DFT results

[DFT-HSE06] LuN in No. 225: calculated direct gap Eg^dir = 1.54 eV, calculated band gap including spin-orbit coupling = 0.76 eV; vs lab value: smallest direct gap 1.55 eV (optical absorption edge), band gap 1.55 eV (rock-salt)
[DFT-HSE06] AlGaSe3 in No. 160: calculated direct gap Eg^dir = 2.32 eV
[DFT-HSE06] O7Sb2Si2 in No. 2: calculated direct gap Eg^dir = 5.15 eV
[HSE06+D3] NaPSn in No. 160: calculated direct gap Eg^dir = 2.26 eV, ρ = 3.98 g/cm^3
[DFT-HSE06] GeLiMgSe3 in No. 162: calculated direct gap Eg^dir = 2.61 eV, calculated band gap including spin-orbit coupling = 2.56 eV
[r2SCAN+rVV10] CsInSe2 in No. 166, no spin: calculated direct gap Eg^dir = 1.89 eV
[DFT-HSE06] BiF6Na in No. 148: calculated direct gap Eg^dir = 5.59 eV, calculated band gap including spin-orbit coupling = 5.62 eV, ρ = 3.85 g/cm^3, energy above the convex hull of competing phases = -107 meV/atom
[DFT-HSE06] Bi2Cd3F10O in No. 1: calculated direct gap Eg^dir = 5.54 eV
[DFT (LDA)] Dy2O3 in No. 206 (remark: 4f levels left out): calculated direct gap Eg^dir = 4.01 eV; vs lab value: band gap 5.0 eV
[DFT-HSE06] Al2HfMgN4 in No. 166: calculated direct gap Eg^dir = 3.11 eV, calculated band gap including spin-orbit coupling = 2.84 eV
[DFT-HSE06] O6Tl2W in No. 60: calculated direct gap Eg^dir = 2.97 eV, ρ = 9.78 g/cm^3, energy above the convex hull of competing phases = 35 meV/atom
[DFT-HSE06] SScSe in No. 2: calculated direct gap Eg^dir = 1.99 eV